Computed values

The (1 0 0) surface of RhAu8 intermetallic (space group No. 139) was studied in DFT (r2SCAN), where its surface energy equals 1.16 J/m².
Within hybrid DFT (HSE06), BaGe7P12 (space group R-3) is found to have a calculated band gap of 0.24 eV. When it is measured, the band gap is 1.6 eV (powder, diffuse reflectance).
Within r2SCAN+U, Fe2O9S2 (space group No. 12) is found to have a mass density of 3.29 g/cm^3 and an energy relative to the most stable decomposition products of 49 meV per atom.
Li4P2O7 (space group No. 2) was studied in hybrid DFT (HSE06), where its calculated band gap equals 7.66 eV.